Computed values

rhombohedral Sb2Se3
functional: DFT (PBEsol)
calculated energy gap: 0.00 eV
experiment: Sb2Se3 (orthorhombic, Pnma): band gap 1.2 eV (0 K, approximate)

Hf5N6Zr [No. 12]
functional: DFT-LDA
calculated energy gap: 0.00 eV

ordered Ta0.5Nb0.5 [No. 65]
functional: RPBE
calculated energy gap: 0.00 eV

GaInO6Sc2 [No. 187]
functional: WC
calculated energy gap: 2.32 eV

alpha-GaO4P [No. 152]
functional: DFT-LDA
calculated energy gap: 4.24 eV
experiment: band gap 7.1 eV

CdMgO6Sn2 [No. 146], (11-20) biaxial strain, ε = -2.4%
functional: DFT (PBE)
calculated energy gap: 1.72 eV

CuLaS2 [No. 14], +1% uniaxial strain parallel to [010]
functional: PBE+U
calculated energy gap: 1.48 eV

Ni3Te2 [No. 11], (001) biaxial strain, ε = +0.5%
functional: revPBE
calculated energy gap: 0.00 eV

ordered Cd0.5Hg0.5S [No. 160]
functional: DFT (PBE)
calculated energy gap: 0.43 eV

I3Sc [No. 162]
functional: hybrid DFT (HSE06)
calculated energy gap: 2.96 eV

ordered Mg0.25Cd0.75S [No. 38]
functional: HSEsol
calculated energy gap: 2.37 eV

O8Sn7Zn [No. 25], (001) biaxial strain, ε = -1.5%
functional: HSE06@PBE
calculated energy gap: 1.04 eV